Simulation summary

formula	space group	system	theory	remark	result	experiment
Rb2Zn2OSe2	No. 12	+1% strain applied along the [100] axis	DFT (r2SCAN)	-	unit-cell parameter a 12.47 angstrom; lattice parameter b 4.075 angstrom; length of lattice vector c 7.823 angstrom; ρ 4.668 g/cm^3; mean NN distance 2.371 angstrom; shortest O–X distance (X in the first shell) 1.895 angstrom	-
Si3CSn2	No. 44	-1.5% (100) biaxial strain	DFT (r2SCAN)	-	unit-cell parameter a 3.844 angstrom; lattice parameter b 3.855 angstrom; length of lattice vector c 16.40 angstrom; ρ 4.560 g/cm^3; mean NN distance 2.302 angstrom; shortest C–X distance (X in the first shell) 2.113 angstrom	-
Sc4IrAg3	No. 123	-	DFT (r2SCAN)	-	unit-cell parameter a 3.313 angstrom; length of lattice vector c 13.88 angstrom; ρ 7.579 g/cm^3; mean NN distance 2.890 angstrom	-
Ir2In2B	No. 71	pressurized to 3 GPa	DFT (r2SCAN)	-	unit-cell parameter a 3.297 angstrom; lattice parameter b 5.568 angstrom; length of lattice vector c 8.535 angstrom; ρ 13.25 g/cm^3; mean NN distance 2.394 angstrom; shortest Ir–X distance (X in the first shell) 2.115 angstrom	-
SnGeSi	No. 156	-	DFT (r2SCAN)	-	unit-cell parameter a 4.173 angstrom; length of lattice vector c 10.23 angstrom; ρ 4.723 g/cm^3; mean NN distance 2.495 angstrom; shortest Si–X distance (X in the first shell) 2.347 angstrom; distance from silicon to the furthest atom in its first coordination sphere 2.574 angstrom	-
mercury(II) cyanamide	No. 14	-1.5% (010) biaxial strain	r2SCAN+rVV10	-	unit-cell parameter a 5.404 angstrom; lattice parameter b 7.081 angstrom; length of lattice vector c 6.623 angstrom; ρ 6.773 g/cm^3; mean NN distance 1.436 angstrom; shortest C–X distance (X in the first shell) 1.188 angstrom	HgCN2 (P21/c): a = 5.552 Å (diffraction by Liu et al., on the paper's own axes)
Ga4As2BiP	No. 82	+0.8% (110) biaxial strain	DFT (r2SCAN)	-	unit-cell parameter a 5.788 angstrom; length of lattice vector c 11.64 angstrom; ρ 5.697 g/cm^3; mean NN distance 2.463 angstrom; shortest Ga–X distance (X in the first shell) 2.411 angstrom; distance from gallium to the furthest atom in its first coordination sphere 2.678 angstrom	-
FrAuSe	No. 63	-	DFT (r2SCAN)	-	unit-cell parameter a 7.407 angstrom; lattice parameter b 8.820 angstrom; length of lattice vector c 7.108 angstrom; ρ 7.137 g/cm^3; mean NN distance 2.858 angstrom; mean interatomic distance between selenium and its 2 nearest neighbouring atoms 2.437 angstrom	-
Mg4CuZn	No. 97	-	DFT (r2SCAN)	doubtful: the k-mesh, or the interpolation on it, may be too coarse	unit-cell parameter a 6.549 angstrom; length of lattice vector c 5.180 angstrom	-
ordered Mg0.6Zn0.4Se	No. 119	+3% strain applied along the [110] axis	DFT (r2SCAN)	-	unit-cell parameter a 4.152 angstrom; length of lattice vector c 29.00 angstrom; ρ 3.979 g/cm^3; mean NN distance 2.524 angstrom; shortest Se–X distance (X in the first shell) 2.480 angstrom; distance from selenium to the furthest atom in its first coordination sphere 2.569 angstrom	-
MgCu2SiSeTe3	Cm	+1.5% biaxial strain in the (001) plane	hybrid DFT (HSE06)	-	unit-cell parameter a 8.655 angstrom; lattice parameter b 8.696 angstrom; length of lattice vector c 7.103 angstrom; ρ 4.970 g/cm^3; mean NN distance 2.477 angstrom; shortest Se–X distance (X in the first shell) 2.323 angstrom	-
MgSc2Pd3	No. 123	+1.2% strain applied along the [110] axis	DFT (r2SCAN)	-	unit-cell parameter a 3.291 angstrom; length of lattice vector c 9.580 angstrom; ρ 6.938 g/cm^3; mean NN distance 2.801 angstrom; shortest Mg–X distance (X in the first shell) 2.790 angstrom; distance from magnesium to the furthest atom in its first coordination sphere 3.291 angstrom	-
Cr2InB2	No. 65	+3% strain applied along the [010] axis	DFT (r2SCAN)	-	unit-cell parameter a 2.908 angstrom; lattice parameter b 12.82 angstrom; length of lattice vector c 2.918 angstrom; ρ 7.340 g/cm^3; mean NN distance 2.105 angstrom; shortest In–X distance (X in the first shell) 2.723 angstrom	-
NaAg2Cl3	No. 139	-	DFT (r2SCAN)	-	unit-cell parameter a 3.933 angstrom; length of lattice vector c 16.69 angstrom; ρ 4.439 g/cm^3; mean NN distance 2.772 angstrom	-
SrPbHf2O6	No. 44	-	DFT (PBEsol)	-	unit-cell parameter a 5.784 angstrom; lattice parameter b 8.111 angstrom; length of lattice vector c 5.816 angstrom; ρ 9.103 g/cm^3; mean NN distance 2.167 angstrom; mean interatomic distance between oxygen and its 2 nearest neighbouring atoms 2.079 angstrom	-
Ca2Co2BSi	No. 71	-1% (100) biaxial strain	DFT (r2SCAN)	-	unit-cell parameter a 3.930 angstrom; lattice parameter b 5.956 angstrom; length of lattice vector c 8.963 angstrom; ρ 3.750 g/cm^3; mean NN distance 2.160 angstrom; shortest B–X distance (X in the first shell) 1.801 angstrom	-
AlBNP	No. 25	+2.4% strain applied along the [001] axis	DFT (r2SCAN)	-	unit-cell parameter a 2.763 angstrom; lattice parameter b 3.322 angstrom; length of lattice vector c 4.912 angstrom; ρ 3.049 g/cm^3; mean NN distance 1.795 angstrom; shortest Al–X distance (X in the first shell) 1.917 angstrom	-
HfSSe	No. 156	-	r2SCAN+D3(BJ)	-	unit-cell parameter a 3.690 angstrom; length of lattice vector c 18.14 angstrom; ρ 6.745 g/cm^3; mean NN distance 2.597 angstrom	-
Sc2ZnGeO6	No. 146	-	DFT (r2SCAN)	-	unit-cell parameter a 5.185 angstrom; length of lattice vector c 13.89 angstrom; ρ 4.988 g/cm^3; mean NN distance 1.949 angstrom; shortest Sc–X distance (X in the first shell) 2.058 angstrom; distance from scandium to the furthest atom in its first coordination sphere 2.169 angstrom	-
ordered Ba0.375Sr0.625Sn2	No. 6	-	DFT (PBEsol)	-	unit-cell parameter a 9.190 angstrom; lattice parameter b 7.092 angstrom; length of lattice vector c 11.62 angstrom; ρ 6.028 g/cm^3; mean NN distance 3.107 angstrom; β (conventional cell) 90.70 °	-
dimanganese nitride	No. 194	+1.2% (0001) biaxial strain	DFT (r2SCAN)	-	unit-cell parameter a 2.637 angstrom; length of lattice vector c 8.701 angstrom; ρ 7.850 g/cm^3; mean NN distance 1.954 angstrom; shortest N–X distance (X in the first shell) 1.954 angstrom; distance from nitrogen to the furthest atom in its first coordination sphere 1.954 angstrom	unstrained Mn2N (phase not stated): density = 6.51 g/cm³ (X-ray); unstrained Mn2N (ζ, hP3, P63/mmc): a = 2.83 Å
AuAg2	C2/m	-1.5% biaxial strain in the (001) plane	DFT (r2SCAN)	-	unit-cell parameter a 10.68 angstrom; lattice parameter b 2.833 angstrom; length of lattice vector c 7.073 angstrom; ρ 13.30 g/cm^3; mean NN distance 2.833 angstrom; shortest Ag–X distance (X in the first shell) 2.833 angstrom	-
silver thioarsenate	No. 31	-	DFT (r2SCAN)	-	unit-cell parameter a 7.825 angstrom; lattice parameter b 6.980 angstrom; length of lattice vector c 6.621 angstrom; ρ 4.838 g/cm^3; mean NN distance 2.320 angstrom	a = 7.801, b = 6.973, c = 6.567 Å (diffraction, on the paper's own axes)
Pd5InSb	No. 123	-	DFT (r2SCAN)	-	unit-cell parameter a 4.070 angstrom; length of lattice vector c 7.304 angstrom; ρ 10.55 g/cm^3; mean NN distance 2.697 angstrom	-
Co2B	I4/mcm	+0.8% biaxial strain in the (001) plane	DFT (r2SCAN)	-	unit-cell parameter a 4.960 angstrom; length of lattice vector c 4.226 angstrom; ρ 8.223 g/cm^3; mean NN distance 2.122 angstrom; shortest Co–X distance (X in the first shell) 2.126 angstrom; distance from cobalt to the furthest atom in its first coordination sphere 2.692 angstrom	unstrained Co2B (I4/mcm): a = 5.014, c = 4.219 Å (Guinier powder XRD), density = 8100 kg/m³, or 8.1 g/cm³
bismuth oxysulfide	No. 15	-	DFT (PBEsol)	-	unit-cell parameter a 9.873 angstrom; lattice parameter b 6.562 angstrom; length of lattice vector c 6.808 angstrom; ρ 8.614 g/cm^3; mean NN distance 2.335 angstrom; β (conventional cell) 122.6 °	-
BaCu3O4	No. 65	+2% (010) biaxial strain	DFT (r2SCAN)	-	unit-cell parameter a 5.619 angstrom; lattice parameter b 10.87 angstrom; length of lattice vector c 4.033 angstrom; ρ 5.287 g/cm^3; mean NN distance 2.041 angstrom; shortest Ba–X distance (X in the first shell) 2.847 angstrom	BaCu3O4 (Cmmm): a = 5.5, b = 10.98, c = 3.92 Å (diffraction, on the paper's own axes)
Pt2SSe	P-4m2	-	hybrid DFT (HSE06)	-	unit-cell parameter a 3.592 angstrom; length of lattice vector c 6.215 angstrom; ρ 10.38 g/cm^3; mean NN distance 2.356 angstrom; shortest S–X distance (X in the first shell) 2.336 angstrom; distance from sulfur to the furthest atom in its first coordination sphere 2.336 angstrom	-
RbKS	No. 216	-	DFT (PBEsol)	-	unit-cell parameter a 7.504 angstrom; ρ 2.462 g/cm^3; mean NN distance 3.249 angstrom	-
Ga5PAs3Sb	No. 160	-	DFT (r2SCAN)	-	unit-cell parameter a 4.044 angstrom; length of lattice vector c 49.59 angstrom; ρ 5.151 g/cm^3; mean NN distance 2.445 angstrom	-
YGaH6	No. 166	+2% (0001) biaxial strain	DFT (r2SCAN)	-	unit-cell parameter a 4.375 angstrom; length of lattice vector c 12.76 angstrom; ρ 3.877 g/cm^3; mean NN distance 1.806 angstrom; shortest Ga–X distance (X in the first shell) 1.717 angstrom; distance from gallium to the furthest atom in its first coordination sphere 1.717 angstrom	-
SrNi2Si2N	I4/mmm	-	DFT (r2SCAN)	-	unit-cell parameter a 3.832 angstrom; length of lattice vector c 11.81 angstrom; ρ 5.271 g/cm^3; mean NN distance 2.073 angstrom; shortest N–X distance (X in the first shell) 1.727 angstrom; distance from nitrogen to the furthest atom in its first coordination sphere 1.727 angstrom	-